Calculated properties

compound, symmetry, theory, result, observed
BaMg2Cd4, #139, r²SCAN, total magnetic moment per atom 0.00 μB/atom, -
KSbSe2, #15, r²SCAN, average volume per atom 33.5 Å³/atom, KSbSe2 (P-1): volume 30.48 Å³/atom (diffraction)
Ta4SiAs3(112) slab, #25, r2SCAN+rVV10, surface energy 2.24 J/m2, -
CoNi4Zn2Si8, #12, r²SCAN, bulk modulus B_0 165 GPa, -